Compound & Space group & Case & experimental value & Theory & Result \\
\hline
nickeline (nickel arsenide) & P6$_{3}$/mmc & (11$\bar{2}$0)-oriented surface, 3.6 Å thick film & - & PBE & average nearest-neighbor distance 2.330 Å; film thickness t from the outermost nuclear positions 2.315 Å; shortest interatomic distance 2.330 Å \\
niobium diselenide & P6$_{3}$/mmc & two-dimensional crystal, thickness of 3 layers & NbSe2 (P63/mmc): work function = 5.9 eV & LDA & WF 5.8 eV \\
Ni-Ga compound Ni$_{3}$Ga$_{4}$ & C2/m & (001)-oriented surface, 13.9 Å thick film & - & PBE & surface energy σ 1.1 J m-2 \\
ScInAl2O6 & Imm2 & - & - & SevenNet-l3i5 (machine-learned potential) & formation energy per atom -2.7 eV atom⁻¹ \\